{"formula": "FeVO3", "sg": "P-1", "xc": "r2SCAN+U", "maximum magnetic moment on an individual atom [μ_B]": 3.34, "volume magnetization μ_0M [T]": 0.00, "ferromagnetic stabilization energy relative to the lowest competing magnetic order [meV per magnetic atom]": -15, "expt.": "FeVO3 (phase not stated): saturation moment per atom = 0.03 μB (4.2 K, at 11 kG, weak net moment, vibrating coil magnetometer)"}
{"formula": "FeCr3S6", "sg": "R3", "xc": "HSE06", "magnetic moment per atom [μB per atom]": 0.40}
{"formula": "LaFeNi8Zn4", "sg": "I4/mcm", "xc": "r2SCAN", "maximum magnetic moment on an individual atom [μ_B]": 2.85, "volume magnetization μ_0M [T]": 0.31, "abs((N_↑ − N_↓)/(N_↑ + N_↓)) at E_F [%]": 41, "ferromagnetic stabilization energy relative to the lowest competing magnetic order [meV per magnetic atom]": 8.6}
{"formula": "potassium ferrite", "sg": "I-42d", "xc": "PBE", "volume per atom [Å3/atom]": 16.1, "expt.": "KFeO2 (Pbca): volume = 15.55 Å³/atom (diffraction)"}
{"formula": "CsMnScTe3", "sg": "Cmcm", "xc": "r2SCAN", "volume per atom [Å3/atom]": 35.1}
{"formula": "Mg3VO4", "sg": "Cmmm", "xc": "HSE06", "volume per atom [Å3/atom]": 9.4}
{"formula": "LiAlV2O4", "sg": "P2/m", "xc": "r2SCAN+U", "calculated lowest direct bandgap [eV]": 1.92}
{"formula": "Cs2PtN2", "sg": "Immm", "xc": "r2SCAN+rVV10", "volume per atom [Å3/atom]": 27.7}